{"compound": "InFeGaF6", "space_group": "C2, monoclinic", "method": "PBEsol", "maximum spin magnetic moment on a single atom [Bohr magnetons]": 3.515}
{"compound": "Na2LaReN4", "space_group": "I-4, tetragonal", "method": "optB86b-vdW", "theoretical band gap Eg [eV]": 1.84}
{"compound": "C48H20Cl4", "space_group": "P-1, triclinic", "method": "rVV10", "softest optical mode frequency at q = 0 (negative if unstable) [1/cm]": 23.71}
{"compound": "MnCo3", "space_group": "R-3m, rhombohedral", "expt.": "Co0.75Mn0.25 (alloy, Fm-3m): saturation moment per atom 0.5 μB (magnetisation)", "method": "WC", "magnetic moment per atom [Bohr magnetons per atom]": 1.81}
{"compound": "AgCd2InS4", "space_group": "Cm", "method": "HSE06", "theoretical band gap Eg [eV]": 1.28}
{"compound": "triclinic CuWO4", "space_group": "P-1, triclinic", "system": "+3% axial strain in the [001] direction", "method": "PET-OMAD-S (machine-learned potential)", "strain energy Es [meV/atom]": 2.058, "σ (uniaxial, tension positive) [GPa]": 1.798}
{"compound": "ordered Cd0.5Hg0.5S0.5Se0.5", "space_group": "P3m1, trigonal", "system": "-1.6% (0001) biaxial strain", "method": "PBEsol", "volume per atom [Å^3/atom]": 26.3}
{"compound": "IrCu2Ni", "space_group": "I4/mmm", "method": "N12", "mean density of states in a window of roughly ±0.2 eV centred on EF [states/eV per atom]": 1.617, "avg. Fermi velocity vF [10⁵ m/s]": 1.681, "spin polarisation of the electronic states near the Fermi level [%]": -26.62, "maximum spin magnetic moment on a single atom [Bohr magnetons]": 0.253}
{"compound": "Ag2ZnSiTe4", "space_group": "I-4, tetragonal", "method": "vdW-DF-C09", "incompressibility [GPa]": 55}
{"compound": "MnGe4S5", "space_group": "I4, tetragonal", "system": "spin-paired calculation", "method": "rev-vdW-DF2", "volume per atom [Å^3/atom]": 18.8}
{"compound": "Fe2Co2Al3Si", "space_group": "P4/mmm, tetragonal", "system": "P4/mmm configuration, 8% heteroatomic pairs", "method": "r2SCAN", "remark": "doubtful", "mean density of states in a window of roughly ±0.4 eV centred on EF [states/eV per atom]": 0.579, "maximum spin magnetic moment on a single atom [Bohr magnetons]": 0.625}
{"compound": "Sn3SSeTe", "space_group": "Imm2, orthorhombic", "method": "r2SCAN", "unit-cell parameter a [angstrom]": 4.247, "lattice parameter b [angstrom]": 6.126, "cell length c [angstrom]": 13.25, "mass density [g/cm³]": 5.730, "nearest-neighbor distance averaged over all atoms [angstrom]": 2.863}
{"compound": "C2H10N2O5", "space_group": "P21212", "system": "+1.6% biaxial strain in the (100) plane", "method": "RS-DDH", "theoretical Eg (direct) [eV]": 7.552}
{"compound": "Ba5SrTi4O14", "space_group": "Amm2", "system": "at 1.5 GPa", "method": "PBEsol", "remark": "doubtful", "directionally averaged hole effective mass (harmonic mean) [mₑ]": 1.293}
{"compound": "SrCd2YTe4", "space_group": "Imma, orthorhombic", "system": "Imma configuration, 62% heteroatomic pairs", "method": "r2SCAN-L", "remark": "doubtful: it includes the strain energy of another functional's geometry", "relative energy vs. P2/m ordering [meV/atom]": 0.916}
{"compound": "luzonite (Cu3AsS4)", "expt.": "a = 5.29, c = 10.465 Å (X-ray powder photographs), density 4.4 g/cm³ (luzonite)", "method": "r2SCAN", "unit-cell parameter a [angstrom]": 5.258, "cell length c [angstrom]": 10.47, "mass density [g/cm³]": 4.517, "nearest-neighbor distance averaged over all atoms [angstrom]": 2.265, "min. S–1NN distance [angstrom]": 2.256, "longest S–X distance (X = first-shell neighbor) [angstrom]": 2.299}
{"compound": "SC16 GaAs", "system": "[111] axis strained by -4.5%, remaining dimensions unchanged", "method": "r2SCAN", "nearest-neighbor distance averaged over all atoms [angstrom]": 2.399, "min. As–1NN distance [angstrom]": 2.386, "longest As–X distance (X = first-shell neighbor) [angstrom]": 2.486}
{"compound": "SnSb2Te4", "space_group": "R-3m, rhombohedral", "system": "under an applied pressure of 4.5 GPa", "method": "r2SCAN+rVV10", "volume strain εV [%]": -9.131}
{"compound": "PbVS3", "space_group": "Cmc2_1, orthorhombic", "system": "(100)-layered antiferromagnetic order", "method": "LC-ωPBE", "magnetic moment per atom [Bohr magnetons per atom]": 0.00}
{"compound": "cubic perovskite CsCdF3", "method": "r2SCAN", "threshold energy for strong absorption (10 per micrometer) [eV]": 6.228, "R(589 nm) [%]": 5.216, "n(589 nm)": 1.592, "optical extinction coefficient at a wavelength of 589 nm": 0.000, "n(193 nm)": 1.850, "optical extinction coefficient at a wavelength of 193 nm": 0.178}
{"compound": "NpN2", "space_group": "Fm-3m, cubic", "method": "rMS-RPBEl", "mean density of states in a window of roughly ±0.2 eV centred on EF [states/eV per atom]": 1.215, "avg. Fermi velocity vF [10⁵ m/s]": 1.111, "spin polarisation of the electronic states near the Fermi level [%]": 99.55, "maximum spin magnetic moment on a single atom [Bohr magnetons]": 1.303}
{"compound": "SrCa2MoN4", "space_group": "Pmn2_1, orthorhombic", "system": "under an applied pressure of 4 GPa", "method": "N12", "directionally averaged hole effective mass (harmonic mean) [mₑ]": 2.352}
{"compound": "BaLaBiZrO6", "space_group": "R3, rhombohedral", "method": "SevenNet-0 (machine-learned potential)", "formation energy [eV/atom]": -2.73}
{"compound": "Pd8Sn3", "space_group": "C2/m, monoclinic", "system": "+4.5% axial strain in the [100] direction", "method": "PET-OMAD-S (machine-learned potential)", "strain energy Es [meV/atom]": 5.889, "σ (uniaxial, tension positive) [GPa]": 2.521}